crystal	space group	system	functional	remark	result	observed
Cu2CdSnSe3S	Cm	temperature: 300	Boltzmann equation in PET-MAD, on a structure that the potential relaxed and DFT didn't	without scattering by electrons	average phonon thermal conductivity at 300 K from Boltzmann transport with an ML potential 4.49 W/(m K); lattice thermal conductivity along the most conductive direction at 300 K from the Boltzmann transport equation with a machine-learned potential 4.82 W/(m K); MLIP-BTE phonon thermal conductivity at 300 K, minimised over all directions 4.29 W/(m K); max-to-min anisotropy ratio of the phonon thermal conductivity at 300 K from BTE calculations with a machine-learned force field 1.12; directionally averaged lattice thermal conductivity κL of the isotopically pure crystal at 300 K from the phonon BTE with an ML potential 4.53 W/(m K); κ_lat (a axis, 300 K, MLIP-BTE) 4.75 W/(m K)	-
ScInTe3	Pnma	-	r²SCAN+rVV10	-	E_form -0.88 eV per atom	-
Mg2HgTe3	Cmc21	-	DFT-r2SCAN	-	magnetic moment 0.00 Bohr magnetons per atom	-
Ag2InGaTe4	I-4	-	self-consistent phonons (a learned potential corrected by r²SCAN+rVV10, on DFT's structure as the potential relaxed it when warm)	-	onset temperature of phonon stability (SCPH, ML potential corrected to r²SCAN) 0.0 K; anharmonicity measure σ^A at 300 K without zero-point motion (SCPH, r2SCAN-corrected potential) 0.29; lowest cell-doubling ω_static (SCPH, 300 K, r2SCAN-corrected MLP) 23 cm⁻¹; static SCPH frequency of the lowest zone-center optical mode at 300 K using an r2SCAN-corrected MLIP 24 cm⁻¹; static frequency of the lowest zone-center optical phonon, if polar, at 300 K (SCPH, r2SCAN-corrected potential) 24 cm⁻¹; SCPH lowest static phonon frequency of the superlattice at 300 K with an interatomic potential corrected to the r2SCAN level 20 cm⁻¹	-
Ba3CaPd	Cm	-	BEEF-vdW	-	magnetic moment 0.00 Bohr magnetons per atom	-
filled skutterudite LaFe4As12	Im-3	-	DFT-r2SCAN	-	minimum directional plasma frequency 1.14 eV; maximum plasma frequency over all directions 1.14 eV; Drude plasma frequency for E ∥ a 1.14 eV; ωp,b 1.14 eV; ωp,c 1.14 eV; rms group velocity of electrons at the Fermi energy 1.45 10⁵ m/s	-
Ga2GeTe	I-42d	gap: G0W0, wavelength: 248, thickness: 500	r²SCAN+rVV10 with independent particles and G0W0's gap, at long wavelengths	-	long-wavelength refractive index (IPA) 3.51; Δn(ω→0) in the IPA 0.023	-
calcium-ferrite-type CaGa2O4	Pnma	-	r²SCAN0	-	electronic part of the relative permittivity (εel) 3.60; frequency of the lowest-lying optic mode at the zone centre 103 cm⁻¹; frequency of the highest optical mode at the Γ point (LO–TO splitting included) 713 cm⁻¹	-
β-HfMo2O8	-	(11-1) surface	DFT-r2SCAN	-	surface formation energy 0.62 J/m²	-
BiAsO4	I41/a	-	DFT-r2SCAN	-	κL along a at 300 K (BTE, r2SCAN) 2.89 W/(m K); b-axis κl at T = 300 K obtained by solving the BTE with the r²SCAN functional 2.89 W/(m K); κph ∥ c (300 K, BTE, r2SCAN) 2.00 W/(m K); phonon mean-free-path at a normalised accumulated thermal conductivity of 0.5 at 300 K (Peierls–Boltzmann equation, r²SCAN) 5.2 nm; average lattice thermal conductivity κL at 300 K without isotope scattering (Boltzmann transport equation, r2SCAN) 2.60 W/(m K); relative weight of four-phonon processes in the scattering of heat-conducting phonons at 300 K (r2SCAN Boltzmann transport) 10.2 %	-
AuSb	P63/mmc	spin-orbit: if heavy	the Boltzmann equation for a metal (on r²SCAN's electron-phonon coupling, with PBEsol's spin-orbit correction)	-	r2SCAN electron-phonon resistivity at 300 K, SOC-corrected where applicable 20.20 micro-ohm cm; phonon-limited resistivity at 300 K along the most conductive direction (r2SCAN, with any spin-orbit correction) 20.07 micro-ohm cm; r2SCAN electrical resistivity anisotropy ratio (max/min, including any SOC correction) 1.02; r2SCAN electron mean free path at 300 K, including any spin-orbit correction 5.6 nm; τ_Drude(300 K) 4.59 fs; r2SCAN resistivity of a square wire of width 8 nm at 300 K, including any spin-orbit correction 33.9 micro-ohm cm	-
CsTmCdTe3	Cmcm	-	r²SCAN+rVV10	-	V/N 36.3 A^3/atom	volume 36.54 Å³/atom (293 K, diffraction)